Computed values

Formula & Space group & System & Theory & Remark & Result & experiment \\
\hline
GaAlPSb & R3m & - & PBEsol & - & a-axis length 4.098 angstrom; lattice parameter c 40.33 angstrom; crystallographic density D$_{x}$ 4.237 g/cm³; mean nearest-neighbor separation 2.459 angstrom & - \\
γ-CuTi-type TiAg & - & +1.5% axial strain in the [100] direction & EAM (force field) & without LO-TO splitting & highest phonon wavenumber at q = 0 (without LO–TO splitting) 258 cm⁻¹ & - \\
Al$_{3}$AsSb$_{2}$ & P3m1, No. 156 & - & PBEsol & - & minimum optical phonon frequency ω$_{min}$ at the Γ point (imaginary modes negative) 44.52 cm⁻¹ & - \\
CdI2-type hafnium disulfide & - & - & GW (G0W0@PBE) & - & calculated band-gap energy 1.73 eV & band gap 1.96 eV \\
Sr2ZrHfO6 & I4/m & - & MACE-MPA-0 (machine-learned potential) & - & minimum optical phonon frequency ω$_{min}$ at the Γ point (imaginary modes negative) -84.93 cm⁻¹ & - \\
hcp Al & P63/mmc & -2.4% biaxial strain in the (0001) plane, other dimensions held & PBE & - & mean nearest-neighbor separation 2.788 angstrom; shortest center-to-vertex distance in the Al coordination polyhedron 2.788 angstrom; longest Al bond length in the first coordination shell 2.850 angstrom & - \\
AlSbP$_{2}$Br$_{2}$ & P2/m, No. 10 & - & PBEsol & - & mean density of states in a window of roughly ±0.2 eV centred on E$_{F}$ 0.235 states/eV per atom & - \\
Mn$_{2}$S$_{2}$Se & - & 2D sheet, fixed Ti$_{2}$S$_{2}$Se cell & PBEsol & - & mean density of states in a window of roughly ±0.2 eV centred on E$_{F}$ 0.515 states/eV per atom; largest local magnetic moment (spin contribution) 3.646 μ_B & - \\
Si6GeSn5 & Cm & +6.75% shear strain between [010] and [001] & LDA & doubtful: the gap is so narrow that the bands may be crossed or inverted & calculated E$_{g}$ (direct) 0.266 eV & - \\
In$_{2}$Ga$_{2}$P$_{3}$As & R3m, No. 160 & +2% axial strain in the [0001] direction & r2SCAN & - & strain energy 3.842 meV atom⁻¹; stress along the uniaxial loading direction (positive for tension) 2.655 GPa & - \\
MnZn$_{3}$ & Pm-3m, No. 221 & - & PBEsol & not the ground state & net magnetic moment μ 0.60 Bohr magnetons per atom & - \\
HfMoS4 & Pm & +1% biaxial strain in the (001) plane & PBE+D3(BJ) & - & a-axis length 5.891 angstrom; lattice parameter b 3.334 angstrom; lattice parameter c 6.132 angstrom; crystallographic density D$_{x}$ 5.847 g/cm³; mean nearest-neighbor separation 2.451 angstrom; shortest center-to-vertex distance in the Hf coordination polyhedron 2.514 angstrom & - \\
Fe$_{3}$Pt & R-3m, No. 166 & - & LDA & - & mean density of states in a window of roughly ±0.2 eV centred on E$_{F}$ 0.933 states/eV per atom; average band velocity magnitude at E$_{F}$ 3.529 10⁵ m/s; spin polarisation of the electronic states near the Fermi level -33.50 %; largest local magnetic moment (spin contribution) 2.568 μ_B & Fe3Pt (ordered fcc, Pm-3m): ordered moment 2.7 μB (for Fe) \\
TaVS$_{5}$ & I4mm, No. 107 & 3 GPa & PBEsol & - & volume per atom 29.3 Å³/atom & - \\
Mo3NbS8 & P-6m2 & - & PBE+D3(BJ) & - & calculated band-gap energy 0.00 eV & - \\
ZrTa$_{5}$C$_{6}$ & P-3m1, No. 164 & +2% axial strain in the [11-20] direction & PET-OMat-S (machine-learned potential) & - & volume per atom 11.6 Å³/atom & - \\
MnCo3PbGa3 & R3 & +2% biaxial strain in the (0001) plane & PET-OMat-S (machine-learned potential) & doubtful: it relaxed to a cell whose proportions differ from the given one's by over 8% & volume per atom 15.1 Å³/atom & - \\
K$_{2}$TaNbO$_{6}$ & P4/mmm, No. 123 & - & PBE & - & a-axis length 4.027 angstrom; lattice parameter c 8.054 angstrom; crystallographic density D$_{x}$ 5.696 g/cm³; mean nearest-neighbor separation 2.178 angstrom & - \\
Sn$_{2}$Ge$_{5}$C & P3m1, No. 156 & - & PET-OMat-S (machine-learned potential) & - & minimum optical phonon frequency ω$_{min}$ at the Γ point (imaginary modes negative) 37.64 cm⁻¹ & - \\
In2S3 & R-3c & +0.8% biaxial strain in the (0001) plane & PBE & - & minimum optical phonon frequency ω$_{min}$ at the Γ point (imaginary modes negative) 58.41 cm⁻¹ & - \\
Ti$_{2}$GeO$_{6}$ & C222, No. 21 & - & PBEsol & doubtful & orientationally averaged effective hole mass (harmonic average) 2.291 m0 & - \\
lanthanum arsenate (LaAsO$_{4}$) & I4$_{1}$/amd, No. 141 & - & HSE06+D3(BJ)-ATM & - & calculated band-gap energy 5.99 eV & - \\
potassium silver manganese fluoride K2AgMnF6 & Fm-3m, No. 225 & - & PBE+U & - & net magnetic moment μ 0.40 Bohr magnetons per atom & - \\
ordered Hf$_{0.25}$Zr$_{0.75}$O$_{2}$ & P-4m2, No. 115 & +2.4% axial strain in the [110] direction & GW (G0W0@PBE) & - & calculated E$_{g}$ (direct) 5.559 eV & - \\
ordered Hf$_{0.5}$Zr$_{0.5}$N & P4/mmm, No. 123 & - & r2SCAN+rVV10 & - & E$_{f}$ -2.07 eV atom⁻¹ & - \\
B$_{2}$Al$_{4}$PAs$_{5}$ & Cm, No. 8 & - & HSE06@PBE & - & calculated band-gap energy 1.01 eV & - \\
Cu3Au-type Ni$_{3}$Mn & - & biaxial ε$_{∥}$ = -0.5%, (111) plane & MEAM (force field) & - & volume per atom 11.2 Å³/atom & unstrained Ni3Mn (Pm-3m): volume 11.60 Å³/atom (diffraction) \\
WMoO6 & P21/m & - & LDA & doubtful: it includes the strain energy of another functional's geometry & E$_{f}$ -2.34 eV atom⁻¹ & - \\
TiGe3O8 & Immm & - & PBEsol & - & static relative permittivity 26.4 & - \\
Ge$_{3}$Bi$_{2}$Te$_{6}$ & R3m, No. 160 & biaxial ε$_{∥}$ = +1.6%, (0001) plane & rev-vdW-DF2 & - & mean density of states in a window of roughly ±0.4 eV centred on E$_{F}$ 0.192 states/eV per atom; strain energy 3.082 meV atom⁻¹; average of the two in-plane principal stresses (tension taken as positive) 1.040 GPa & - \\
Ta$_{3}$AlC$_{2}$ MAX phase & - & biaxial ε$_{∥}$ = +2.4%, (10-10) plane & r2SCAN & - & volume per atom 13.7 Å³/atom & unstrained Ta3AlC2 (P63/mmc): volume 13.18 Å³/atom (293 K, diffraction) \\
Pt$_{2}$CuAl & P4/mmm, No. 123 & uniaxially strained by +3.6% along [001], zero transverse strain & PBE & - & calculated band-gap energy 0.00 eV & - \\